Simulation summary

r²SCAN, averaged at 300 K run on AgP6I [P-1] finished: mean hole effective mass mh* = 0.64 m_e
a calculation of effective masses (r²SCAN on HSE06's structure, without spin-orbit coupling) run on Ruddlesden–Popper Li2SrNb2O7 [I4/mmm] finished: mean hole effective mass mh* = 3.08 m_e, electron density-of-states effective mass = 1.22 m_e, lightest principal electron mass = 0.31 m_e, energy of the next band above the CBM at the same k-point, relative to the CBM = 0.09 eV, DOS effective mass md* for holes = 4.37 m_e, effective hole mass mh* along the direction of smallest mass = 2.40 m_e
r²SCAN+rVV10, averaged at 300 K run on tetragonal K2PdCl4 [P4/mmm] finished: mean hole effective mass mh* = 2.94 m_e
r²SCAN+rVV10, averaged at 300 K run on GaGeSe [R-3m] finished: mean hole effective mass mh* = 0.26 m_e
r²SCAN, averaged at 300 K run on Cs2Tl2V2O7 [P3m1] finished: mean hole effective mass mh* = 3.93 m_e
r²SCAN, averaged at 300 K run on calcite-type AlBO3 [R-3c] finished: mean hole effective mass mh* = 1.88 m_e
r²SCAN, averaged at 300 K run on As2Te3 [P21/c] finished: mean hole effective mass mh* = 0.68 m_e [lab value: hole mass = 0.5 m_e (monoclinic, density-of-states)]
r²SCAN, averaged at 300 K run on rhombohedral CuCrSe2 [R3m] finished: mean hole effective mass mh* = 0.87 m_e
r²SCAN+rVV10, averaged at 300 K run on trigonal CsGeIBr2 [P3_1] finished: mean hole effective mass mh* = 0.18 m_e
r²SCAN+rVV10, averaged at 300 K run on vacancy-ordered double perovskite Rb2HfBr6 finished: mean hole effective mass mh* = 1.48 m_e
r²SCAN+rVV10, averaged at 300 K run on triclinic Ga4P4Se3S13 [P1] finished: mean hole effective mass mh* = 1.27 m_e
r²SCAN, averaged at 300 K run on beta-GaSe finished: mean hole effective mass mh* = 0.35 m_e [lab value: hole mass = 0.2 m_e (hexagonal, along c)]
r²SCAN, averaged at 300 K run on trigonal TlAgMgCl6 [P312] finished: mean hole effective mass mh* = 2.69 m_e
r²SCAN+rVV10, averaged at 300 K run on chalcopyrite ZnSiAs2 [I-42d] finished: mean hole effective mass mh* = 0.35 m_e
r²SCAN+D3, averaged at 300 K run on rhombohedral SbBr3 [R3] finished: mean hole effective mass mh* = 1.471 m_e
r²SCAN, averaged at 300 K run on triclinic Pb2HgBr6 [P-1] finished: mean hole effective mass mh* = 2.85 m_e
r²SCAN, averaged at 300 K run on antifluorite K2O finished: mean hole effective mass mh* = 5.517 m_e
r²SCAN, averaged at 300 K run on trigonal GeSb2O6 [P312] finished: mean hole effective mass mh* = 0.57 m_e
r²SCAN+rVV10, averaged at 300 K run on trigonal CaInTeI2 [P-3m1] finished: mean hole effective mass mh* = 3.26 m_e
PBE, averaged at 300 K run on monoclinic In2TeSe2 [Cm] finished: mean hole effective mass mh* = 1.55 m_e
r²SCAN, averaged at 300 K run on BiAuO2 [Cmcm] finished: mean hole effective mass mh* = 1.05 m_e
r²SCAN, averaged at 300 K run on trigonal Mo2TeSe3 [P3m1] finished: mean hole effective mass mh* = 1.39 m_e
a calculation of effective masses (r²SCAN on HSE06+D3's structure, without spin-orbit coupling) run on monoclinic Te2IBr [C2/m] finished: mean hole effective mass mh* = 0.85 m_e, electron density-of-states effective mass = 0.52 m_e, lightest principal electron mass = 0.15 m_e, m*e along the heaviest axis = 3.48 m_e, energy of the next band above the CBM at the same k-point, relative to the CBM = 0.24 eV, DOS effective mass md* for holes = 1.57 m_e
r²SCAN, averaged at 300 K run on Sn2SeS [R3m] finished: mean hole effective mass mh* = 0.22 m_e
r²SCAN+D4, averaged at 300 K run on CdAs2 [I4122] finished: mean hole effective mass mh* = 0.50 m_e [lab value: hole mass = 0.346 m_e (in the basal plane, cyclotron resonance)]
r²SCAN, averaged at 300 K run on Cd3ZnGe4O12 [R-3] finished: mean hole effective mass mh* = 7.73 m_e
r²SCAN, averaged at 300 K run on tetragonal Mn2ZnAs2 [P4_2/nmc] finished: mean hole effective mass mh* = 1.24 m_e
r²SCAN+rVV10, averaged at 300 K run on PtGeSe [R3] finished: mean hole effective mass mh* = 0.35 m_e
a calculation of effective masses (r²SCAN on HSE06's structure, without spin-orbit coupling) run on tetragonal CuAlSn2P4 [I-42m] finished: mean hole effective mass mh* = 0.52 m_e, electron density-of-states effective mass = 0.30 m_e, lightest principal electron mass = 0.18 m_e, m*e along the heaviest axis = 0.20 m_e, energy of the next band above the CBM at the same k-point, relative to the CBM = 1.60 eV, DOS effective mass md* for holes = 1.49 m_e
a calculation of effective masses (r²SCAN on HSE06's structure, without spin-orbit coupling) run on trigonal YTiSbO6 [P312] finished: mean hole effective mass mh* = 4.84 m_e, electron density-of-states effective mass = 1.34 m_e, lightest principal electron mass = 0.91 m_e, m*e along the heaviest axis = 3.74 m_e, energy of the next band above the CBM at the same k-point, relative to the CBM = 0.74 eV, DOS effective mass md* for holes = 15.16 m_e
r²SCAN+rVV10, averaged at 300 K run on tetragonal Cd2SnSe4 [P-42m] finished: mean hole effective mass mh* = 0.98 m_e
r²SCAN+rVV10, averaged at 300 K run on KCuAl2Te4 [Ama2] finished: mean hole effective mass mh* = 0.48 m_e